First-principles data

## Ti5Mo4 (space group #164)
r2SCAN meta-GGA results
bulk modulus: 161 GPa

## SnSb2O6 (space group #162)
DFT (PBEsol) results
bulk modulus: 103 GPa

## CsPF4 (space group #5)
PET-MAD-S 1.6 (machine-learned potential) results
bulk modulus: 15 GPa

## GeSe (space group P63/mmc), at 2 GPa
r2SCAN+rVV10 results
bulk modulus: 69 GPa
lab value: GeSe (Pnma) at ambient pressure: bulk modulus = 37.9 GPa

## Ta5W4Ru (space group P4/mmm)
PET-OMat-S (machine-learned potential) results
bulk modulus: 240 GPa

## K5AuAs2 (space group #166)
HSE06 hybrid DFT results
bulk modulus: 20 GPa

## Pd6Au5Ag (space group #10)
EAM (force field) results
bulk modulus: 173 GPa

## Pd2InTe (space group #187)
HSE06 hybrid DFT results
bulk modulus: 107 GPa

## CoPd3Sn4 (space group P-3m1), on the lattice of CoCu3Sn4
MACE-MPA-0 (machine-learned potential) results
bulk modulus: 148 GPa

## CsMg4SbP2 (space group #123)
MACE-MPA-0+D3(BJ) (machine-learned potential) results
bulk modulus: 29 GPa

## BeCN2 (space group #122)
r2SCAN meta-GGA results
bulk modulus: 112 GPa

## La3Ni2S6 (space group #139)
DFT (PBEsol) results
bulk modulus: 80 GPa